[r2SCAN+rVV10] Cs3RbH2 (R-3m): average volume per atom = 50.0 Å^3/atom
[DFT-r2SCAN] NaNiP2 (C2/c): ΔH_f = -0.41 eV per atom
[r2SCAN+U] α-Cr2SrO4: ΔH_f = -2.66 eV per atom
[r2SCAN+D4] monoclinic SbTe2 (C2/m): sliding barrier ΔE_slide = 2.26 meV Å⁻², energy barrier for interlayer sliding at the more resistant gap if two exist = 2.26 meV Å⁻²
[DFT-r2SCAN] orthorhombic Co4NiTe10 (Pnnm): ρ = 7.66 g/cm³, formation energy with respect to competing phases = 25 meV atom⁻¹, energy of cohesion = 3.24 eV per atom, DOS at E_F = 0.36 per eV per atom
[an optimally tuned hybrid (PBE-based)] GaTeI (Pnnm): optimally tuned short-range exact-exchange fraction = 45.2 %, spread of the WF selected for tuning = 2.38 Å²
[r2SCAN, against HSE06's band edges] antifluorite K2Se, point defect As_Se: donor level below the CBM = 2.34 eV, energy of the defect's acceptor level (E_VBM = 0) = 2.18 eV, depth of the defect's deepest level from the nearer band edge = 0.83 eV, E_peak of the acceptor emission = 1.75 eV, classical carrier capture barrier ΔE_b = 1.80 eV
[PBE0] KNa5Ba3O6 (P21/m): ΔH_f = -1.72 eV per atom
[DFT-r2SCAN] triclinic Zr5Ca2O12 (P-1), point defect He_i (remark: in a cell of 19 atoms): binding energy E_b of one inserted He atom = -0.97 eV, ΔV_rel(He_i) = 1.8 Å^3
[r2SCAN+rVV10] orthorhombic VK2SbSe2S3 (Ama2): net spin moment = 0.00 μ_B/atom
[DFT-PBEsol] CaSc2O4 (Fd-3m): ΔH_f = -3.47 eV per atom
[the study of doping limits (r2SCAN, against HSE06's band edges)] orthorhombic AlKSb4 (Pnma): p-type Fermi level limit above E_v = -0.21 eV, depth of the n-type pinning level below the bottom of the conduction band = -0.51 eV
[r2SCAN+rVV10] tetragonal Pt3ScK (P4mm): ΔH_f = -0.82 eV per atom
[DFT-r2SCAN] tetragonal VPrO4 (I4_1/amd): ρ = 4.78 g/cm³, formation energy with respect to competing phases = -257 meV atom⁻¹; vs expt.: density 4820 kg/m³
[r2SCAN+U] rhombohedral AuCu31O48 (R3): ρ = 6.39 g/cm³, formation energy with respect to competing phases = 175 meV atom⁻¹
[DFT-r2SCAN] orthorhombic HfSc3CsGeN3 (Cmcm): G = 34 GPa, E = 80 GPa
[r2SCAN+U] triclinic V4Mg4SiP15O48 (P1): ΔH_f = -2.60 eV per atom
[r2SCAN, of the electrons alone, at long wavelengths] tetragonal SrO2 (I4/mmm): birefringence = 0.082, index of refraction = 1.761
[G₀W₀@r2SCAN] orthorhombic SrPbO3 (Pnma), start: r²SCAN: min. E_g^dir (G0W0, r2SCAN start) = 1.62 eV, G₀W₀/r²SCAN gap difference E_g(direct) − E_g(fundamental) = 0.00 eV; vs expt.: band gap 1.76 eV (optical)
[DFT-HSE06] Li2TlMgSbSe4 (R3m): calculated VBM–CBM gap = 1.02 eV
[DFT-r2SCAN] orthorhombic MoMnN2 (Pbcm), (010) face: surface energy per unit area = 2.26 J/m2
[DFT-r2SCAN] monoclinic TcHg6Ag14Si7O28 (C2): ρ = 7.26 g/cm³, formation energy with respect to competing phases = 143 meV atom⁻¹, energy of cohesion = 4.13 eV per atom, DOS at E_F = 0.05 per eV per atom
[r2SCAN+rVV10] Cs2S3O10 (C2/c): ρ = 3.34 g/cm³, formation energy with respect to competing phases = 3 meV atom⁻¹, energy of cohesion = 4.31 eV per atom
[DFT-r2SCAN] tetragonal ZnO (P4_2/mnm): ΔH_f = -1.60 eV per atom; vs expt.: ZnO (zincite, P63mc): formation enthalpy -348 kJ/mol (298 K)